{"compound": "sodium hexafluorophosphate", "space_group": "R3̄, no. 148", "method": "PBE", "volume [Å³/atom]": 14.6, "experiment": "NaPF6 (Fm-3m): volume = 13.79 Å³/atom (diffraction)"}